| Formula | Space group | Theory | Remark | Result | expt. |
|---|---|---|---|---|---|
| tetragonal Be3As2 | I-42d | BEEF-vdW | - | crystallographic density Dx 3.93 g/cm³ | - |
| zinc-blende CoO | F-43m | PBE | - | mean atomic volume 11 Å³/atom | CoO (Fm-3m): volume = 9.68 Å³/atom (diffraction) |
| tetragonal Li2ZnGeSe4 | I-4 | HSEsol | - | net magnetization 0.0 μB per atom | - |
| cubic PrThSbTe | F-43m | r2SCAN+rVV10 | 4f moments left out | maximum local magnetic moment 0.40 μ_B; magnetization 0.00 T; energy of the lowest non-ferromagnetic order relative to the ferromagnetic state -23 meV per magnetic atom | - |
| NiMn2I2 | P-3m1 | r2SCAN+rVV10 | - | crystallographic density Dx 5.91 g/cm³; E_hull (compound itself excluded from the hull) 504 meV atom⁻¹; cohesive energy of the solid 3.05 eV/atom; Fermi-level density of states 0.35 per eV per atom | - |
| Cr2Si5O12 | C222 | r2SCAN+U | - | formation enthalpy -2.8 eV/atom | - |
| Co3B | Pnma | PBE | - | net magnetization 0.9 μB per atom | saturation moment per atom = 0.84 μB (Fe3C type, bulk magnetic measurements) |
| FeRuO3F2 | C2 | r2SCAN | - | formation enthalpy -1.6 eV/atom | - |